Computed values

Q: What does PBEsol+D3(BJ) give for a rock-salt CsCl(001) slab [Fm-3m, no. 225] (3.4 Å thick film)?
A: The EA is 1.1 eV.

Task: estimate the PBE result for a (0001)-oriented surface of quartz (SiO2) [P3121, no. 152] (5.5 Å thick film).
Answer: EA 4.7 eV
As measured, SiO2 (phase not stated) has an electron affinity of 0.9 eV.

Q: What does r2SCAN give for a Ba1 H2(001) slab [Pnma, no. 62] (3.9 Å thick film)?
A: The EA is 1.0 eV.

Task: estimate the LDA result for the (10-10) surface of wurtzite ZnSe [P63mc] (3.5 Å film).
Answer: EA 3.8 eV
Experiment gives ZnSe (F-43m) an electron affinity of 4.09 eV (approximate value).

Task: estimate the rev-vdW-DF2 result for a 2D sheet of Hf1 O3 Sn1 [R-3, no. 148] (1 ML).
Answer: EA 2.1 eV

Q: What does BLYP give for the (11-20) surface of O3-type NaCrS2 [R-3m] (7.1 Å film)?
A: The EA is 3.6 eV.

Q: What does LDA give for a sheet of alpha-SnSe [Pnma] (4 layers)?
A: The EA is 3.9 eV.
In experiments on SnSe (orthorhombic (GeS-type, Pnma)), the electron affinity is 4.03 eV ((100) face, photoemission plus optical absorption).

Task: estimate the PBE result for a C1 Ge4 Si3(11-20) slab [P3m1, no. 156] (9.5 Å thick film).
Answer: EA 4.5 eV

Task: estimate the LDA result for a B1 Ge1 Li1 O4(100) slab [I-4, no. 82] (9.1 Å thick film).
Answer: EA 4.3 eV

Q: What does HSEsol give for a Ba1 O1 S1 Zn1(100) slab [Cmcm, no. 63] (3.9 Å thick film)?
A: The EA is 1.9 eV.

Task: estimate the PBE result for a Cd2 S1 Se1(11-20) slab [R-3m, no. 166] (4.0 Å thick film).
Answer: EA 4.3 eV

Task: estimate the revTPSS result for an O4 Ta1 Y1(010) slab [P21/c, no. 14] (9.9 Å thick film).
Answer: EA 3.6 eV

Q: What does PBEsol give for the (100) surface of LaSi2NbO8 [I-4m2] (6.9 Å film)?
A: The EA is 4.6 eV.

Q: What does PBE0@PBE give for a 2D sheet of Pb1 Se1?
A: The EA is 2.6 eV.

Q: What does vdW-DF-cx give for a Pb2 Se3 Sn1(11-20) slab [P-3m1, no. 164] (8.6 Å thick film)?
A: The EA is 3.7 eV.

Task: estimate the rev-vdW-DF2 result for a sheet of Ge2SSe [P21/m] (2 layers).
Answer: EA 3.8 eV